gamma-Ga: calculated and measured properties

Volume. In the lab it is 18.63 Å³/atom (220 K, diffraction). Calculations give 19.23 Å³/atom with DFT (PBE) and 18.25 Å³/atom with DFT (r2SCAN).